* PbLu15W7TcO48 (P1): r²SCANh calculated energy band gap 1.4 eV
* SrLaZnTaO6 (Pc): hybrid DFT (HSE06) calculated energy band gap 5.7 eV
* Lu2PaNbO8 (I-4): hybrid DFT (HSE06) calculated energy band gap 5.1 eV
* Cs2PbO3 (Cmcm): hybrid DFT (HSE06) calculated energy band gap 2.9 eV
* SrIr2P2 (P3221): DFT (r2SCAN) calculated energy band gap 0.4 eV
* LiAgBeGeS4 (I-4): hybrid DFT (HSE06) calculated energy band gap 3.3 eV
* In2Si2O7 (indium disilicate) (P21/c): hybrid DFT (HSE06) calculated energy band gap 4.7 eV
* ordered GaTe0.5Se0.5 (Pmma): HSE06+D3 calculated energy band gap 1.1 eV [expt.: GaTe0.5Se0.5 (alloy, monoclinic, C2/m): band gap = 1.8 eV (nanostructure, photoluminescence)]